DFT results

SiO2, (100) film, about 13 Å thick, with S for the outermost O
functional: PBE
theoretical minimum vertical band gap: 1.355 eV

(110) rock-salt CsF surface, 12.8 Å thin film
functional: HSE06
theoretical minimum vertical band gap: 5.695 eV

TiSiC2 [P63mc], (11-20) surface, 8.1 Å film
functional: PW91
theoretical minimum vertical band gap: 0.602 eV

CuPt-ordered Ga2PAs [#160]
functional: PBE
theoretical minimum vertical band gap: 0.719 eV
experiment: GaP0.5As0.5 (alloy, F-43m): smallest direct gap 2.04 eV (polycrystal, 1e+17 carriers per cm³, 300 K, electroreflectance)

(001) rock-salt PbSe surface, 15.4 Å thin film
functional: HSE06
theoretical minimum vertical band gap: 1.098 eV
experiment: bulk PbSe (rocksalt, Fm-3m): smallest direct gap 0.29 eV (300 K, direct)

trigonal Ga3P2As [#156]
functional: LDA
theoretical minimum vertical band gap: 1.111 eV

orthorhombic GeS, 2D sheet, 1-layer-thick film
functional: PBE0@PBE
theoretical minimum vertical band gap: 3.160 eV
experiment: bulk GeS (Pnma): smallest direct gap 1.6 eV (single crystal, room-temperature absorption)

ZnO [F-43m]
functional: LDA
theoretical minimum vertical band gap: 0.585 eV
experiment: band gap 3.27 eV (zinc blende)

(110) chalcopyrite-type ZnSiP2 surface, 5.7 Å thin film
functional: HSE06@PBE
theoretical minimum vertical band gap: 0.906 eV
experiment: bulk ZnSiP2 (chalcopyrite, I-42d): smallest direct gap 2.98 eV (A transition, pseudodirect material)

(11-20) rhombohedral Sn3SiGeC3 surface [#160], 3.6 Å thin film
functional: PBE
remark: doubtful: the gap is so narrow that the bands may be crossed or inverted
theoretical minimum vertical band gap: 0.113 eV

MgZnSe2 [P3m1], (11-20) surface, 6.1 Å film
functional: PBEsol
theoretical minimum vertical band gap: 2.490 eV

(001) B1 MgO surface, 4.3 Å thin film
functional: PBE
theoretical minimum vertical band gap: 3.301 eV
experiment: bulk MgO (Fm-3m): band gap 7.8 eV

ZnMg2O3, (001)-oriented film, thickness ≈ 9 Å, indexed as {110} in the underlying cubic cell
functional: LDA
theoretical minimum vertical band gap: 1.064 eV

(001) monoclinic TiZrO4 surface [#13], 10.2 Å thin film
functional: r²SCAN
theoretical minimum vertical band gap: 2.740 eV
experiment: bulk TiZrO4 (alloy, Pbcn): band gap 3.65 eV (diffuse reflectance at room temperature)

rhombohedral BN, 2D sheet, 2L
functional: PBE0@PBE
theoretical minimum vertical band gap: 6.659 eV
experiment: BN (hexagonal (h-BN), P63/mmc): smallest direct gap 6.45 eV (film, doped, 300 K, photocurrent excitation spectroscopy)

Ga2AlAs2Sb [Cm], (010) surface, 8.4 Å film
functional: HSE06@PBE
theoretical minimum vertical band gap: 1.705 eV